* SnSiGe2O8 (space group Pmmm): MACE-MPA-0 (machine-learned potential) volume 10 Å³/atom
* RuSrO3 (space group Imma): DFT (r2SCAN) density of states within about 0.4 eV of the Fermi level 0.287 states/eV per atom, spin polarisation near the Fermi level -87.08 %, largest spin moment on one atom 1.125 μB; vs experiment: RuSrO3 (Pnma): ordered moment = 1.4 μB (for Ru, at a low temperature, by neutron diffraction, on a powder)
* In6PAs5 (space group Cm), neutral In-on-As antisite (site 4 of 5), 36-atom cell, from the pure elements: DFT (r2SCAN) (remark: doubtful) formation energy 2.5 eV
* NbSiC2 (space group P63mc), Sc on the Nb site, 1/8 substitution: DFT (PBEsol) density of states within about 0.4 eV of the Fermi level 0.342 states/eV per atom
* HfTiN2 (space group Pmmm), C substituting for N (next to 2 Hf and 4 Ti), under +0.5% of biaxial strain in the (100) plane ({110} on the underlying cubic axes), 1 in 16: DFT (PBEsol) substitution energy 1.6 eV
* rutile HfO2 (space group P42/mnm), (001)-oriented surface, t_film = 8.1 Å: DFT (PBEsol) calculated band gap 3.2 eV; vs experiment: bulk HfO2 (P21/c): band gap = 5.9 eV
* Si5Ge3 (space group P-43m): DFT (PBEsol) (remark: doubtful: the result may have an error that comes from the set-up or the analysis) mean distance to the nearest neighbour 2.375 Å
* InAlPSb (space group P3m1), Si substituting for P, 11.1% Si: DFT (PBE) lattice constant a 4.295 Å, lattice constant c 7.092 Å, mean distance from the doped site to its 4 nearest neighbours 2.550 Å, change in volume per atom 0.303 %
* Zr2HfCN2 (space group P3m1), neutral Hf antisite on the Zr site (next to 6 N), 24-atom supercell, referenced to the pure elements: DFT (PBEsol) (remark: doubtful: it includes the strain energy of another functional's geometry) formation energy 0.0 eV
* Ga2CS (space group R3m), (11-20) surface, 3.5 Å film: HSE06@PBE ionization energy 6.0 eV
* ReMo2WS8, Nb on the Mo site (site 2 of 2) in a sheet, doped with 16.7% niobium: DFT (PBE) density of states within about 0.4 eV of the Fermi level 0.172 states/eV per atom
* gamma-GaSe: DFT-LDA (remark: doubtful: it includes the strain energy of another functional's geometry) formation energy -0.5 eV/atom; vs experiment: GaSe (phase not stated): formation enthalpy = -146.4 kJ/mol (298 K)
* wurtzite CdS, (10-10)-oriented surface, t_film = 14.3 Å: DFT (PBEsol) electron affinity 4.6 eV; vs experiment: CdS (P63mc): electron affinity = 4.5 eV (approximate value)
* Mg6SbAs3 (space group Cm), neutral Mg monovacancy (site 6 of 6), simulation box of 30 atoms: DFT (r2SCAN) calculated widest gap near the Fermi level 1.222 eV, calculated gap between filled and empty levels 0.000 eV
* cubic AlSb, neutral Sb monovacancy, simulation box of 32 atoms: HSEsol (remark: doubtful) net spin moment of the cell 0.500 μB, largest spin moment on one atom 0.024 μB
* MoWSeS3 (space group P3m1): rev-vdW-DF2 (remark: doubtful: it includes the strain energy of another functional's geometry) energy of mixing from WMoSe4 and WMoS4 in the P-6m2 structure -2.241 meV/atom